Simulation summary

ZrPtPb (No. 216)
functional: HSE
calculated bandgap: 1.10 eV

MnFe$_6$Ge$_2$ (No. 164)
functional: r²SCAN
calculated bandgap: 0.00 eV

magnesium germanium diphosphide (No. 122)
functional: DD-r²SCANH with spin-orbit coupling
calculated bandgap: 2.25 eV
experiment: MgGeP2 (sphalerite, F-43m): band gap 2.0 eV

silicon ditelluride (No. 122)
functional: HSE
calculated bandgap: 1.56 eV

GaAlTeO6 (P-31c)
functional: HSE
calculated bandgap: 3.99 eV

KHgSbTe$_3$ (No. 14)
functional: DD-r²SCANH with spin-orbit coupling
calculated bandgap: 1.69 eV

1T-titanium(II) chloride
functional: HSE06+D3
calculated bandgap: 2.43 eV

Mg$_4$SiN$_4$ (No. 11)
functional: r²SCAN
calculated bandgap: 2.83 eV

ZnB2Se4 (#121)
functional: G0W0 with spin-orbit coupling
calculated bandgap: 2.30 eV

NiPt$_3$Zn$_2$H$_2$ (No. 164)
functional: r²SCAN
calculated bandgap: 0.00 eV

Be$_2$Si$_6$H$_{11}$ (No. 2)
functional: HSE
calculated bandgap: 3.08 eV

SnGe$_2$O$_6$ (No. 60)
functional: r²SCAN
calculated bandgap: 2.53 eV

TlHfO(AsO4) (Pna21)
functional: HSE
calculated bandgap: 5.11 eV

Zn$_3$BeS$_4$ (No. 115)
functional: HSE
calculated bandgap: 3.88 eV

CdTe$_2$ (No. 61)
functional: r²SCAN+rVV10
calculated bandgap: 0.62 eV
experiment: CdTe2 (Pa-3): band gap 1.08 eV (film, indirect gap)

Cs6TlGaSb4 (P-1)
functional: r²SCAN
calculated bandgap: 0.95 eV

silicon(IV) fluoride (No. 139)
functional: HSE
calculated bandgap: 8.65 eV

RbAgCdTe$_2$ (No. 62)
functional: HSE06+D3
calculated bandgap: 1.30 eV

HfTiNb4S18 (Pm)
functional: vdW-DF-cx
calculated bandgap: 0.00 eV

Ba$_2$Sc$_2$O$_5$ (No. 55)
functional: an optimally tuned hybrid with spin-orbit coupling
calculated bandgap: 4.87 eV

CsGa$_2$SbTe$_2$ (No. 115)
functional: r²SCAN+rVV10
calculated bandgap: 0.59 eV

Ca$_2$PbS$_3$ (No. 164)
functional: DD-RSH-CAM with spin-orbit coupling
calculated bandgap: 2.77 eV

Zn2GeO4 (I-42d)
functional: HSE
calculated bandgap: 3.89 eV
experiment: Zn2GeO4 (R-3): band gap 4.68 eV

Sc3O4 (Fd-3m)
functional: GGA-PBEsol
calculated bandgap: 0.00 eV

Rb$_2$GaAlSn$_4$ (No. 4)
functional: HSE
calculated bandgap: 0.89 eV

CuSc$_2$PS$_2$ (No. 160)
functional: r²SCAN
calculated bandgap: 0.25 eV

osmium tetraboride (No. 142)
functional: HSE
calculated bandgap: 2.38 eV

Na2TlCl5 (Cmcm)
functional: HSEsol
calculated bandgap: 2.82 eV

KBiO$_2$ (No. 15)
functional: HSE
calculated bandgap: 2.62 eV

Pb$_2$SnGeTe$_4$ (No. 8)
functional: HSE
calculated bandgap: 0.93 eV

Ta$_3$Tc (No. 123)
functional: r²SCAN
calculated bandgap: 0.00 eV

Ti$_2$FeNiAs$_2$ (No. 122)
functional: r²SCAN
calculated bandgap: 0.93 eV